Task: estimate the DFT-r2SCAN result for Y4AlSi3 (I4/mcm) (remark: the magnetic order is undecided).
Answer: site magnetic moment (max.) 0.04 μ_B, μ_0M_s 0.04 T and absolute value of the spin polarization at E_F 16 %

Q: What does DFT-r2SCAN give for Pb₂MnHf₂ (I4/mmm)?
A: The site magnetic moment (max.) is 3.31 μ_B, the μ_0M_s is 0.22 T, the absolute value of the spin polarization at E_F is 4 % and the energy of the lowest non-ferromagnetic order relative to the ferromagnetic state is 5 meV per magnetic atom.

Q: What does DFT-r2SCAN give for Al₃MoVSi (Pc)?
A: The site magnetic moment (max.) is 1.67 μ_B, the μ_0M_s is 0.00 T, the absolute value of the spin polarization at E_F is 0.00 % and the energy of the lowest non-ferromagnetic order relative to the ferromagnetic state is -112.9 meV per magnetic atom.

Task: estimate the DFT-r2SCAN result for Mn₃B (P4₂/n) (remark: the magnetic order is undecided).
Answer: site magnetic moment (max.) 2.90 μ_B, μ_0M_s 0.34 T and absolute value of the spin polarization at E_F 4 %

Task: estimate the r2SCAN+rVV10 result for zirconium(II) chloride (P1̄).
Answer: site magnetic moment (max.) 0.17 μ_B, μ_0M_s 0.00 T and energy of the lowest non-ferromagnetic order relative to the ferromagnetic state -43 meV per magnetic atom

Task: estimate the DFT-r2SCAN result for Ni₉Mg₂Pr (R3̄m) (remark: 4f moments left out).
Answer: site magnetic moment (max.) 0.45 μ_B, μ_0M_s 0.24 T, absolute value of the spin polarization at E_F 51 % and energy of the lowest non-ferromagnetic order relative to the ferromagnetic state 13 meV per magnetic atom

Task: estimate the r2SCAN+U result for MnNiO₂ (R3̄m).
Answer: site magnetic moment (max.) 4.20 μ_B, μ_0M_s 0.00 T and energy of the lowest non-ferromagnetic order relative to the ferromagnetic state -93 meV per magnetic atom

Task: estimate the r2SCAN+rVV10 result for MoGa6Al7Sb6As7O (P1) (remark: the magnetic order is undecided).
Answer: site magnetic moment (max.) 2.45 μ_B, μ_0M_s 0.07 T and energy of the lowest non-ferromagnetic order relative to the ferromagnetic state -0.6 meV per magnetic atom

Task: estimate the DFT-r2SCAN result for CuPt₂Co (P4/mmm).
Answer: site magnetic moment (max.) 2.23 μ_B, μ_0M_s 0.58 T, absolute value of the spin polarization at E_F 49 % and energy of the lowest non-ferromagnetic order relative to the ferromagnetic state 31 meV per magnetic atom

Task: estimate the DFT-r2SCAN result for FeMnTi₂ (Fm3̄m).
Answer: site magnetic moment (max.) 2.65 μ_B, μ_0M_s 0.40 T and absolute value of the spin polarization at E_F 46 %

Task: estimate the r2SCAN+rVV10 result for Ta₄CsSi₈N₁₆ (P6̄m2).
Answer: site magnetic moment (max.) 0.18 μ_B, μ_0M_s 0.00 T and energy of the lowest non-ferromagnetic order relative to the ferromagnetic state -11 meV per magnetic atom

Task: estimate the DFT-r2SCAN result for CeLaO₂ (C2/m) (remark: the magnetic order is undecided).
Answer: site magnetic moment (max.) 1.00 μ_B, μ_0M_s 0.32 T and absolute value of the spin polarization at E_F 39 %

Q: What does DFT-r2SCAN give for ZnV₂TaC₂ (P6₃/mmc)?
A: The site magnetic moment (max.) is 0.43 μ_B, the μ_0M_s is 0.00 T, the absolute value of the spin polarization at E_F is 0.00 % and the energy of the lowest non-ferromagnetic order relative to the ferromagnetic state is -7 meV per magnetic atom.

Task: estimate the DFT-r2SCAN result for Fe2WAl (Fm-3m).
Answer: site magnetic moment (max.) 1.86 μ_B, μ_0M_s 0.00 T, absolute value of the spin polarization at E_F 0.00 % and energy of the lowest non-ferromagnetic order relative to the ferromagnetic state -180 meV per magnetic atom

Task: estimate the DFT-r2SCAN result for La₁₅Ge₉O (P6₃mc) (remark: the magnetic order is undecided).
Answer: site magnetic moment (max.) 0.11 μ_B, μ_0M_s 0.04 T and absolute value of the spin polarization at E_F 20 %

Task: estimate the BEEF-vdW result for V₃FeMn₂O₈ (R3m).
Answer: site magnetic moment (max.) 3.81 μ_B, μ_0M_s 0.07 T, absolute value of the spin polarization at E_F 100 % and energy of the lowest non-ferromagnetic order relative to the ferromagnetic state -19 meV per magnetic atom

Q: What does DFT-r2SCAN give for Fe₈TaHf₃ (P3m1)?
A: The site magnetic moment (max.) is 2.56 μ_B, the μ_0M_s is 1.04 T, the absolute value of the spin polarization at E_F is 17 % and the energy of the lowest non-ferromagnetic order relative to the ferromagnetic state is 45 meV per magnetic atom.
Experiment gives Fe8TaHf3 (P63/mmc) an ordered moment of 1.02 μB (for Fe, 2 K, neutron powder diffraction).

Q: What does r2SCAN+rVV10 give for Bi₂PdBa₆ (P6̄2m) (remark: the magnetic order is undecided)?
A: The site magnetic moment (max.) is 0.06 μ_B, the μ_0M_s is 0.03 T, the absolute value of the spin polarization at E_F is 5 % and the energy of the lowest non-ferromagnetic order relative to the ferromagnetic state is 2 meV per magnetic atom.

Q: What does DFT-r2SCAN give for Fe3Co2 (R-3m)?
A: The site magnetic moment (max.) is 3.00 μ_B, the μ_0M_s is 2.47 T, the absolute value of the spin polarization at E_F is 37 % and the energy of the lowest non-ferromagnetic order relative to the ferromagnetic state is 231 meV per magnetic atom.
When Co0.4Fe0.6 (alloy) is measured, the saturation magnetisation is 2.43 T (film, electrodeposited with boron reducer, annealed at 200 C).

Task: estimate the DFT-r2SCAN result for VTi₃Ba₂As₄O₂ (Cmmm).
Answer: site magnetic moment (max.) 1.73 μ_B, μ_0M_s 0.00 T, absolute value of the spin polarization at E_F 0.00 % and energy of the lowest non-ferromagnetic order relative to the ferromagnetic state -79 meV per magnetic atom

Q: What does DFT-r2SCAN give for Cr4B3N (Cmcm)?
A: The site magnetic moment (max.) is 2.24 μ_B, the μ_0M_s is 0.29 T and the absolute value of the spin polarization at E_F is 19 %.

Task: estimate the r2SCAN+U+rVV10 result for MgCuTe₂Se₂O₁₀ (P1̄).
Answer: site magnetic moment (max.) 0.69 μ_B, μ_0M_s 0.00 T and energy of the lowest non-ferromagnetic order relative to the ferromagnetic state -2 meV per magnetic atom

Task: estimate the DFT-r2SCAN result for RuAlO₄ (Cmmm).
Answer: site magnetic moment (max.) 1.31 μ_B, μ_0M_s 0.00 T and energy of the lowest non-ferromagnetic order relative to the ferromagnetic state -32 meV per magnetic atom

Task: estimate the DFT-r2SCAN result for Co₃FeY₂Ce₂Si₄ (Cmm2) (remark: the magnetic order is undecided).
Answer: site magnetic moment (max.) 1.41 μ_B, μ_0M_s 0.00 T and absolute value of the spin polarization at E_F 0.00 %

Task: estimate the r2SCAN+U result for Fe₈La₈Ba₄O₂₉ (P2) (remark: the magnetic order is undecided).
Answer: site magnetic moment (max.) 3.88 μ_B, μ_0M_s 0.04 T and energy of the lowest non-ferromagnetic order relative to the ferromagnetic state -94 meV per magnetic atom

Task: estimate the DFT-r2SCAN result for NbSc₃O (Pm3̄m).
Answer: site magnetic moment (max.) 0.60 μ_B, μ_0M_s 0.14 T, absolute value of the spin polarization at E_F 45 % and energy of the lowest non-ferromagnetic order relative to the ferromagnetic state 25 meV per magnetic atom

Q: What does DFT-r2SCAN give for Ni₂Co₂Fe (P4/mmm)?
A: The site magnetic moment (max.) is 3.07 μ_B, the μ_0M_s is 1.70 T, the absolute value of the spin polarization at E_F is 49 % and the energy of the lowest non-ferromagnetic order relative to the ferromagnetic state is 27 meV per magnetic atom.

Task: estimate the DFT-r2SCAN result for Al₃Au₃Co₂ (P4/mmm) (remark: the magnetic order is undecided).
Answer: site magnetic moment (max.) 0.85 μ_B, μ_0M_s 0.14 T, absolute value of the spin polarization at E_F 12 % and energy of the lowest non-ferromagnetic order relative to the ferromagnetic state 0.0 meV per magnetic atom

Q: What does r2SCAN+rVV10 give for Cu₄Ag₃₀Te₃I₃₂ (P2) (remark: the magnetic order is undecided)?
A: The site magnetic moment (max.) is 0.07 μ_B, the μ_0M_s is 0.00 T, the absolute value of the spin polarization at E_F is 12 % and the energy of the lowest non-ferromagnetic order relative to the ferromagnetic state is -5 meV per magnetic atom.

Task: estimate the DFT-r2SCAN result for Mn₂LaSiN (Cmcm).
Answer: site magnetic moment (max.) 2.96 μ_B, μ_0M_s 0.00 T and energy of the lowest non-ferromagnetic order relative to the ferromagnetic state -189 meV per magnetic atom

Task: estimate the DFT-r2SCAN result for CoMg₄LiF₁₂ (P2₁2₁2) (remark: the magnetic order is undecided).
Answer: site magnetic moment (max.) 3.12 μ_B, μ_0M_s 0.24 T and energy of the lowest non-ferromagnetic order relative to the ferromagnetic state -0.5 meV per magnetic atom

Q: What does r2SCAN+rVV10 give for ReHg₈Mg₇Se₈S₈ (R3m)?
A: The site magnetic moment (max.) is 2.70 μ_B, the μ_0M_s is 0.00 T and the energy of the lowest non-ferromagnetic order relative to the ferromagnetic state is -16 meV per magnetic atom.